Calculated properties

Crystal; Space group; Case; Functional; Remark; Result; experiment
tetragonal TmMn2B2C; I4/mmm, no. 139; -; GGA-PBE; -; volume 11.6 Å³ per atom; -
orthorhombic NaLiB2F8; Amm2, no. 38; under biaxial strain of +1% in the (010) plane; PBE+D3(BJ); -; calculated smallest direct gap 8.379 eV; -
monoclinic SiCO4; C2, no. 5; at 5 gigapascals; LAK; -; calculated band gap 5.50 eV; -
In5B2P4As3; R3m; -; GGA-PBE; -; volume 23.4 Å³ per atom; -
rhombohedral Sb2Se2Te; R-3m, no. 166; (0001) plane strained biaxially by +2%, remaining dimensions unchanged; PET-MAD-S 1.6+D3(BJ) (machine-learned potential); -; "energy relative to the unstrained cell 6.839 meV/atom; mean in-plane stress, positive in tension 1.834 GPa"; -
monoclinic silver indium gallium antimonide (Ag3In3GaSb); Pm, no. 6; using the Ag3In3SnSb cell parameters; GGA-PBE; -; density of states within about 0.2 eV of the Fermi level 0.382 states/eV per atom; -
cubic sodium bromide (NaBr); Pm-3m, no. 221; -; PET-MAD-S 1.6 (machine-learned potential); -; volume 25.0 Å³ per atom; NaBr (Fm-3m): volume 26.65 Å³/atom (305 K, diffraction)
Sn3Si; R3m; -; SevenNet-l3i5 (machine-learned potential); -; volume 31.8 Å³ per atom; -
trigonal calcium tin lead chloride (CaSnPbCl6); P312, no. 149; -; HSE06@PBE; -; calculated smallest direct gap 3.743 eV; -
monoclinic GeSi3C4; Cm, no. 8; shear strain of +4.5% between the [001] and [010] directions; GGA-PBEsol; -; "energy relative to the unstrained cell 12.55 meV/atom; shear stress 8.244 GPa"; -
hexagonal copper monoxide (CuO); P63mc, no. 186; -; r2SCAN meta-GGA; -; "elastic constant C13 141.9 GPa; elastic constant C33 278.9 GPa; elastic constant C44 16.73 GPa; Poisson's ratio (Hill average) 0.435; longitudinal speed of sound in a polycrystal 5.520 km/s; transverse speed of sound in a polycrystal 1.865 km/s"; CuO (C2/c): Poisson's ratio 0.31 (polycrystal, measured elastic data extrapolated to full density)
In2Ga2SeTe3; Fmm2; +3% biaxial strain in the (100) plane, other dimensions held; HSE06 hybrid DFT; -; calculated band gap 1.11 eV; -
rhombohedral scandium copper fluoride (ScCuF4); R-3m, no. 166; -; GGA-PBE; -; "density 4.172 g/cm³; mean distance to the nearest neighbour 2.146 Å; lattice constant a 3.733 Å; lattice constant c 18.26 Å; mean distance from the Cu site to its 8 nearest neighbours 2.428 Å"; -
tetragonal lanthanum nickel gallium antimonide (La2NiGaSb4); P-4m2, no. 115; -; GGA-PBE; -; formation energy -0.66 eV per atom; -
tungsten zirconium sulfide (WZrS4); -; ultrathin sheet; GGA-PBE; -; work function 6.03 eV; -
tetragonal magnesium telluride (MgTe3); P-421m, no. 113; -; PET-OMat-S (machine-learned potential); -; lowest optical phonon at the zone centre (negative if imaginary) 30.85 cm⁻¹; -
tetragonal barium calcium tungsten oxide (BaCaW2O8); I-4, no. 82; under biaxial strain of -0.5% in the (001) plane; PET-OMAD-S (machine-learned potential); -; volume 14.6 Å³ per atom; -
trigonal Zn2SSe; P3m1, no. 156; P3m1 ordered phase, 38% dissimilar pairs; PET-OMat-S (machine-learned potential); -; formation energy -0.75 eV per atom; -
Na4CuFeF8; I4/mcm; -; r2SCAN meta-GGA; -; magnetic moment 0.36 μB per atom; -
BaC2; I4/mmm; on the lattice of CaC2; DFT-LDA; -; mean Fermi velocity 3.590 10⁵ m/s; -
monoclinic indium selenide (In6Se7); P21/m, no. 11; -; HSE06@PBE; doubtful: the step to a band edge, which was taken from another method's bands, may not hold here; calculated smallest direct gap 0.565 eV; smallest direct gap 0.81 eV (20 K, microthermoreflectance)
GaB7N4P4; Pmm2; -; PBE+D3(BJ); -; "density 2.715 g/cm³; mean distance to the nearest neighbour 1.597 Å; lattice constant a 5.888 Å; lattice constant b 6.598 Å; lattice constant c 5.122 Å; mean distance from the Ga site to its 3 nearest neighbours 1.941 Å"; -
rhombohedral PbNbCSn; R3m, no. 160; -; r2SCAN+rVV10; -; "density of states within about 0.2 eV of the Fermi level 0.463 states/eV per atom; mean Fermi velocity 6.843 10⁵ m/s"; -
cubic gadolinium rhodium boride (GdRh3B); Pm-3m, no. 221; uniaxial strain ∥ [001]: -2.4%; MACE-MPA-0 (machine-learned potential); -; "energy relative to the unstrained cell 6.397 meV/atom; uniaxial stress, positive in tension -5.754 GPa"; -